First-principles data

We ran r2SCAN on Pb3ZrTi2O9 (Pmm2) and found that its ΔH_f is -2.6 eV per atom.

We ran r2SCAN on Ca3La2Ge3 (Cmcm) and found that its calculated density is 4.39 g cm⁻³, its energy relative to the most stable decomposition products is 28 meV atom⁻¹, its cohesive energy (E_coh) is 4.02 eV per atom and its Fermi-level density of states is 0.08 per eV per atom.

As measured, CsO2 (I4/mmm) has a volume of 24.55 Å³/atom (diffraction). We ran r²SCAN+U on CsO2 (Pnma) and found that its V/N is 24 Å³/atom.

We ran r²SCAN+U on NiAl2CrO6 (P1) and found that its calculated VBM–CBM gap is 0.8 eV.

We ran r2SCAN on Li2CdGeSe4 (Pmn21) and found that its V/N is 25 Å³/atom.

We ran PBE on LiReO4 (R3m) and found that its calculated VBM–CBM gap is 4.4 eV.

We ran r2SCAN on MgCuAu8 (P4/m) and found that its modulus of elasticity in shear is 24 GPa and its E is 68 GPa.

We ran PBE on Rb2OsO5 (P6_3/mmc) and found that its ΔH_f is -1.4 eV per atom.

We ran r2SCAN on LaMnAgGe2 (I-4m2) and found that its calculated density is 7.27 g cm⁻³, its energy relative to the most stable decomposition products is 26 meV atom⁻¹, its cohesive energy (E_coh) is 4.11 eV per atom and its Fermi-level density of states is 0.38 per eV per atom.

When RbK5S3 (Imm2) is calculated with r²SCAN+rVV10, the ΔH_f is -1.3 eV per atom.

We ran PBE on ErRhGa (Pnma) (remark: 4f moments left out) and found that its magnetic moment per atom is 0.0 μ_B/atom.

We ran r²SCAN+rVV10 on RbZnAs (P63/mmc) and found that its magnetic moment per atom is 0.0 μ_B/atom.